PBEsol run on CaMg2 (P63/mmc) finished: cell volume per atom = 27.6 Å^3/atom [experiment: volume 28.62 Å³/atom (diffraction)]